Calculated properties

With MACE-MPA-0 (machine-learned potential), we obtain for Fe2PtNi9 (Cmmm, no. 65) (remark: without LO-TO splitting) a top optical phonon of 255 cm⁻¹. Calculations on CaAgBi2 (P4/nmm, no. 129) with HSE12 (remark: without LO-TO splitting) yield a top optical phonon of 162 cm⁻¹. Calculations on K4NiPtSe4 (Cm, no. 8) with SevenNet-l3i5 (machine-learned potential) (remark: without LO-TO splitting) yield a top optical phonon of 220 cm⁻¹. With PET-OMAD-S (machine-learned potential), we obtain for La3RuPb (Pm-3m, no. 221) (remark: without LO-TO splitting) a top optical phonon of 100 cm⁻¹. Calculations on Ru5Rh3 (Im-3m, no. 229) with PET-OMat-S (machine-learned potential) (remark: without LO-TO splitting) yield a top optical phonon of 215 cm⁻¹. With PET-OMat-S (machine-learned potential), we obtain for a sheet of TiTe2 (remark: without LO-TO splitting) a top optical phonon of 254 cm⁻¹. With PET-OMat-S (machine-learned potential), we obtain for PuSb (P4/mmm) (remark: without LO-TO splitting) a top optical phonon of 130 cm⁻¹. Calculations on C2Cl16Si6 (P-1, no. 2) (external pressure of 1.5 GPa) with rVV10 (remark: without LO-TO splitting) yield a top optical phonon of 839 cm⁻¹. Calculations on Al2Ir (I41/amd, no. 141) with MACE-MPA-0 (machine-learned potential) (remark: without LO-TO splitting) yield a top optical phonon of 343 cm⁻¹. With Stillinger-Weber (force field), we obtain for Cd7ZnS7Se (R3m) (remark: without LO-TO splitting) a top optical phonon of 423 cm⁻¹. Calculations on C6H10N22O4 (P-1, no. 2) (external pressure of 3 GPa) with PET-OMAD-S+D3(BJ) (machine-learned potential) (remark: without LO-TO splitting) yield a top optical phonon of 3405 cm⁻¹. In the lab, C6H10N22O4 (P-1) at ambient pressure shows a highest zone-centre phonon of 3417 cm⁻¹ (infrared). Calculations on ferroelectric LiTaO3 (R3c, no. 161) with PBEsol (remark: without LO-TO splitting) yield a top optical phonon of 906 cm⁻¹. Calculations on Na2H11PO8 (Pmn21, no. 31) (under uniaxial strain of +3% in the [100] direction, other dimensions fixed) with rVV10 (remark: without LO-TO splitting) yield a top optical phonon of 3439 cm⁻¹. With vdW-DF-C09, we obtain for TaIrCuIn (F-43m, no. 216) (remark: without LO-TO splitting) a top optical phonon of 192 cm⁻¹. Calculations on NbMo (Pm-3m, no. 221) (uniaxial strain ε = -3% along [110]) with PBEsol (remark: without LO-TO splitting) yield a top optical phonon of 266 cm⁻¹. With MACE-MPA-0+D3(BJ) (machine-learned potential), we obtain for Hg4SSe2Te (P-4m2, no. 115) (remark: without LO-TO splitting) a top optical phonon of 206 cm⁻¹.